crystal	symmetry	case	expt.	theory	result
TiMoAl₄ (100)	P2/m	18.3 Å film	-	PBE	E_surf 1.63 J m⁻²
Ti₂CN (010)	C2/m	4.5 Å film	-	PBEsol	E_surf 3.64 J m⁻²
MgCd₄Te₅	I4̄m2	-	-	MACE-MPA-0 (machine-learned potential)	formation energy from the elements -0.57 eV per atom
Pt2GeSi	-	(001) film, about 7 Å thick (on the ordered crystal's own axes), with V for the outermost Ge	-	AM05	magnetization M 0.26 μB per atom
Ge₄Si₃C₃	Cm	aluminum substitutional on germanium (Al_Ge) (site 3 of 4), 1 in 12	-	LDA	DOS within ~0.4 eV of EF 0.200 states/eV per atom
Ta₆C₂N (112̄0)	P312	5.4 Å film	-	r2SCAN	computed VBM–CBM gap 0.00 eV
InGaSe₃	R3m	2D sheet, 1 layer	-	PBE+D4	CBM effective mass 0.15 m_e
Cu3Au-type NbIr₃	-	-	volume 14.72 Å³/atom (diffraction)	PBE	average volume per atom 15.1 A^3/atom
Na₂CeYSe₄	C2/m	-	-	PBEsol	separation of the closest pair of atoms 2.857 angstrom
Cu	-	-	-	PBEsol	DOS within ~0.2 eV of EF 0.298 states/eV per atom; Fermi-surface average of vF 10.92 10⁵ m/s
wurtzite SiC	-	under -0.75% of biaxial strain in the (0001) plane	unstrained SiC (2H (wurtzite), P63mc): a = 3.08, c = 5.05 Å	PBEsol	a-axis lattice constant 3.052 angstrom; unit cell dimension c 5.055 angstrom
FeCo₂Ni	Cmmm	aluminum substitutional on nickel (Al_Ni), 25% Al	-	PBE	a-axis lattice constant 5.066 angstrom; unit-cell parameter b 7.045 angstrom; unit cell dimension c 2.513 angstrom; mean distance between the dopant and its 12 nearest neighbours 2.536 angstrom; volumetric strain based on volume per atom 1.135 %